DFT results

compound  space group  system  method  volume [Å3/atom]  experiment
antifluorite Rb2Se  Fm-3m  -1.5% biaxial strain in the (001) plane  r2SCAN meta-GGA  42.7  unstrained Rb2Se (Fm-3m): volume = 42.97 Å³/atom (diffraction)
tetragonal AlBAs2  P-4m2  -  DFT (PBEsol)  18.0  -
tetragonal GeSiC2  P-4m2  -  DFT (PBE)  11.3  -
monoclinic CdZn3Se4  Cm  -  DFT (PBEsol)  23.8  -
wurtzite CdO  P63mc  -  DFT-LDA  15.6  CdO (Fm-3m): volume = 12.94 Å³/atom (diffraction)
hexagonal TaVN2  P-6m2  -  DFT (PBEsol)  9.6  -
cubic Na4H3F  Pm-3m  -  DFT (PBE)  13.8  -
cubic RuCu2Al  F-43m  -  WC  12.6  -
B1 CaSe  -  -  r2SCAN meta-GGA  26.2  -
zinc-blende BSb  -  -  PET-OMAD-S (machine-learned potential)  17.8  -
wurtzite InN  -  -1% [0001] uniaxial strain  DFT (PBEsol)  15.5  unstrained InN (P63mc): volume = 15.39 Å³/atom (diffraction)
B2 TiRu  Pm-3m  (001) plane strained biaxially by +1%  PBE+rVV10L  14.7  unstrained TiRu (Pm-3m): volume = 14.42 Å³/atom (diffraction)
cubic Au2S  Pn-3m  -  LAK  25.6  volume = 21.09 Å³/atom (diffraction)
Y2C  R-3m  at 3 GPa  DFT (PBEsol)  21.3  Y2C (R-3m) at ambient pressure: volume = 22.71 Å³/atom (diffraction)
Na3As-type Na3Sb  -  (0001) plane strained biaxially by -1%  DFT (PBEsol)  28.2  unstrained Na3Sb (P63/mmc): volume = 29.48 Å³/atom (diffraction)
B32 LiAl  -  -1.5% [111] uniaxial strain  r2SCAN meta-GGA  15.7  -
AlCl3  R-3c  -  DFT (PBEsol)  20.0  AlCl3 (C2/m): volume = 22.09 Å³/atom (diffraction)
rock-salt LaTe  Fm-3m  -1.5% biaxial strain in the (111) plane  DFT (PBE)  34.2  unstrained LaTe (Fm-3m): volume = 33.22 Å³/atom (diffraction)
tetragonal Li2CaGeO4  I-42m  (001) plane strained biaxially by +3%  DFT (PBEsol)  11.0  unstrained Li2CaGeO4 (I-42m): volume = 10.89 Å³/atom (diffraction)
hexagonal MgAl7  P-6m2  -  DFT (PBE)  17.2  -
rhombohedral CdZnTe2  R3m  -  PET-OMAD-S (machine-learned potential)  31.1  -
orthorhombic RuP2  Immm  -  DFT (PBE)  15.0  RuP2 (Pnnm): volume = 14.42 Å³/atom (diffraction)
tetragonal SnGeO4  I-4m2  (100) plane strained biaxially by -1.5%  rigid-ion Morse (force field)  11.5  -
Li4SeS  P4/mmm  -  PET-OMat-S (machine-learned potential)  16.7  -
stishovite (SiO2)  P42/mnm  -  PBEsol+D3(BJ)  7.8  volume = 7.75 Å³/atom (diffraction)
tetragonal TiSiC2  P-4m2  (110) plane strained biaxially by -2.4%  DFT (PBEsol)  11.4  -
tetragonal PbTiO3  P4mm  -  DFT-LDA  12.0  volume = 12.66 Å³/atom (90 K, diffraction)
fluorite-type AuGa2  -  (001) plane strained biaxially by +3%  vdW-DF-C09  19.8  unstrained AuGa2 (Fm-3m): volume = 18.57 Å³/atom (diffraction)
cubic BAs  F-43m  -2.25% uniaxial strain along [110]  r2SCAN meta-GGA  13.5  unstrained BAs (F-43m): volume = 13.63 Å³/atom (diffraction)
B1 CaS  -  -  DFT (PBE)  23.3  volume = 23.03 Å³/atom (diffraction)
hcp Zr  -  +2.4% [11-20] uniaxial strain  PW91  23.5  unstrained Zr (P63/mmc): volume = 23.28 Å³/atom (diffraction)
NiAs-type SnCu  -  6 GPa  DFT-LDA  16.9  SnCu (P63/mmc) at ambient pressure: volume = 19.33 Å³/atom (diffraction)